Simulation summary

## bismuth sulfobromide (P-1, No. 2)
LDA results
average volume per atom: 26.3 A^3/atom
experiment: BiSBr (Pnma): volume 26.00 Å³/atom (diffraction)

## Ca4TeSeF4 (Cmmm, No. 65)
LDA results
average volume per atom: 17.3 A^3/atom

## MgCd5S2Te4 (P3m1, No. 156), under 6 GPa pressure
HSE06 results
average volume per atom: 28.3 A^3/atom

## cubic potassium tantalate
r2SCAN results
average volume per atom: 12.7 A^3/atom
experiment: volume 12.69 Å³/atom (298 K, diffraction)

## ZrMoV4 (F-43m)
PBEsol results
average volume per atom: 14.9 A^3/atom

## HfTi2PtS8 (C2/m, No. 12)
r2SCAN results
average volume per atom: 20.5 A^3/atom

## Mg6ZnGa (Pm-3, No. 200)
N12-SX results
average volume per atom: 20.1 A^3/atom

## GeSi2 (I4_1/amd, No. 141), +2.4% equibiaxial strain in (001)
r2SCAN results
average volume per atom: 21.5 A^3/atom

## LaZn4Pd (F-43m, No. 216)
revTPSS results
average volume per atom: 17.0 A^3/atom

## MgY2Co2 (Immm, No. 71), under 1.5 GPa pressure
HSE06 results
average volume per atom: 19.0 A^3/atom

## CaLa2Hg3 (P4/mmm)
HSEsol results
average volume per atom: 28.2 A^3/atom

## LiIrBi2O6 (R3, No. 146)
r2SCAN results
average volume per atom: 12.6 A^3/atom

## B4NP2As (R3m, No. 160)
AM05 results
average volume per atom: 10.7 A^3/atom

## Y3Au2Ag (P4/mmm, No. 123)
HSE06 results
average volume per atom: 23.6 A^3/atom

## Pd3PtAg2Ga2 (I4mm, No. 107)
r²SCAN+SOC results
average volume per atom: 15.2 A^3/atom

## NaAg2InCl6 (R3, No. 146), -3% equibiaxial strain in (0001)
WC results
average volume per atom: 23.3 A^3/atom

## Cu3SbTe4 (I-42m)
HSE06 results
average volume per atom: 28.2 A^3/atom

## In2AlGaSe4 (C2, No. 5)
HSE06 results
average volume per atom: 27.9 A^3/atom

## Nb3W (Pm-3n, No. 223)
revTPSS results
average volume per atom: 17.6 A^3/atom

## BaPdO3 (P6_3mc, No. 186)
MS1 results
average volume per atom: 15.4 A^3/atom

## SrHOI (P63mc), at 1.5 GPa
PBEsol results
average volume per atom: 21.0 A^3/atom

## SnPbSi2O8 (Cmm2, No. 35)
LDA results
average volume per atom: 10.1 A^3/atom

## HfPd2Si2 (I4/mmm, No. 139)
PBEsol results
average volume per atom: 15.4 A^3/atom

## Cu5Ge (C2/m, No. 12)
BLYP results
average volume per atom: 13.2 A^3/atom